First-principles data

Crystal & Symmetry & Case & Functional & Result & measured \\
\hline
ZrB$_{12}$ (zirconium dodecaboride) & #225 & - & DFT-PBEsol & volume per atom 7.7 A^3/atom & volume = 7.82 Å³/atom (293 K, diffraction) \\
AlGaO$_3$ & #146 & (0001)-plane biaxial strain: +2.25% & DFT-PBE & lattice parameter along the a axis 5.108 Å; c 13.50 Å; mass per unit volume 4.727 g/cm3; mean nearest-neighbour distance 1.925 Å; distance from oxygen to the closest atom in its first coordination shell 1.894 Å; largest O–ligand distance in the first coordination shell 2.232 Å & - \\